{"formula": "monoclinic AlGaO3", "case": "uniaxial [100] strain of +0.8%", "xc": "HSEsol", "calculated band gap [eV]": 5.14, "measured": "AlGaO3 (alloy, R-3c): band gap = 6.45 eV (film, XPS energy-loss onset)"}
{"formula": "Ge3S2Se2Sn", "sg": "Pm", "case": "uniaxial [010] strain of +1.2%", "xc": "DFT-PBE", "calculated band gap [eV]": 0.79}